* Pt<sub>3</sub>Ni<sub>2</sub> in P-3m1, No. 164: DFT (PBEsol) mean atomic volume 14.2 Å^3/atom
* hexagonal-diamond germanium: GFN1-xTB (tight binding) mean atomic volume 24.3 Å^3/atom [measured: Ge (Fd-3m): volume 22.64 Å³/atom (298 K, diffraction)]
* iodargyrite (silver(I) iodide), pressurized to 4 GPa: DFT (PBEsol) mean atomic volume 30.6 Å^3/atom [measured: AgI (P63mc) at ambient pressure: volume 34.03 Å³/atom (diffraction)]
* ScAlP<sub>2</sub> in P-4m2, No. 115: PET-MAD-S 1.6 (machine-learned potential) mean atomic volume 23.3 Å^3/atom